Simulation summary

crystal; symmetry; case; functional; remark; result; measured
C16H14IN3O2; P1, No. 1; -; HSEsol; -; calculated minimum vertical band gap 3.987 eV; -
GaN (gallium nitride); Fmm2, No. 42; -; LDA; doubtful: it relaxed to a cell whose proportions differ from the given one's by over 8%; V/N 12.9 Å³/atom; GaN (P63mc): volume = 11.52 Å³/atom (diffraction)
zinc metagermanate ilmenite; -; +1.5% [0001]/[1-100] shear strain; GGA-PBEsol; -; "E_strained − E_unstrained 0.207 meV per atom; τ 0.446 GPa"; -
Nb2MoGe2Si4; C2; at 6 GPa; r²SCAN; -; V/N 14.2 Å³/atom; -
Fe3Mn2Ni6Pd; Pmm2, No. 25; -; GGA-PBEsol; doubtful; "ρ_calc 9.164 g/cm3; ⟨d_NN⟩ 2.466 Å; lattice parameter a 3.514 Å; lattice constant b 3.554 Å; length of lattice vector c 10.68 Å; mean distance d_avg of the 12 nearest atoms from the Mn site 2.487 Å"; -
Bi2KO6Ru; R3, No. 146; (0001) plane strained biaxially by -3.6%, remaining dimensions unchanged; LDA; -; net magnetic moment μ 0.00 Bohr magnetons per atom; -
CoNi4; I4/m, No. 87; -; HSE; -; "average DOS within approximately ±0.2 eV of the Fermi level 0.283 states/eV per atom; spin polarisation of the electronic states near the Fermi level -32.91 %; largest local spin magnetic moment μ_spin 2.132 μB"; -
K2TlPO4; Imm2; +1.5% biaxial strain in the (001) plane, other dimensions held; HLE17; -; electron effective mass m* 1.07 mₑ; -
CoPtTi6; I4/mmm, No. 139; -; GGA-PBEsol; -; ΔE_f -0.35 eV per atom; -
AgBaHfNaS4; P-42c, No. 112; -; GGA-PBEsol; -; V/N 24.9 Å³/atom; -
PdTa; R-3m, No. 166; -; r²SCAN; -; "average DOS within approximately ±0.2 eV of the Fermi level 0.846 states/eV per atom; Fermi-surface average of v_F 4.928 10⁵ m/s; polycrystalline shear modulus in the Voigt-Reuss-Hill approximation 64.46 GPa; modulus of elasticity (Hill average) 175.1 GPa; total-energy difference E − E_P4/nmm 268.9 meV per atom; Voigt-Reuss-Hill Poisson ratio ν_VRH 0.358"; -
HgMg2SSe3Zn; Pm, No. 6; -; LMBJ; -; electron effective mass m* 0.21 mₑ; -
AgMo; Pm-3m, No. 221; -; r²SCAN; -; "average DOS within approximately ±0.2 eV of the Fermi level 1.270 states/eV per atom; Fermi-surface average of v_F 4.253 10⁵ m/s; total-energy difference E − E_Pmma 507.6 meV per atom"; -
Cu2O4ScY; P-3m1, No. 164; biaxially strained by -1.2% in the (0001) plane; SevenNet-l3i5 (machine-learned potential); -; "E_strained − E_unstrained 2.163 meV per atom; average in-plane stress (tensile positive) -2.033 GPa"; -
AgAuGa4Pt2; Pm, No. 6; -; GGA-PBEsol; -; "lattice parameter a 5.841 Å; lattice constant b 3.489 Å; length of lattice vector c 6.450 Å; ρ_calc 12.30 g/cm3; ⟨d_NN⟩ 2.530 Å; β (conventional cell) 90.11 degrees"; -
Sc3Cu2Li; P4/mmm; on the lattice of Sc3Cu2Zn; r2SCAN+SOC; -; calculated energy band gap 0.00 eV; -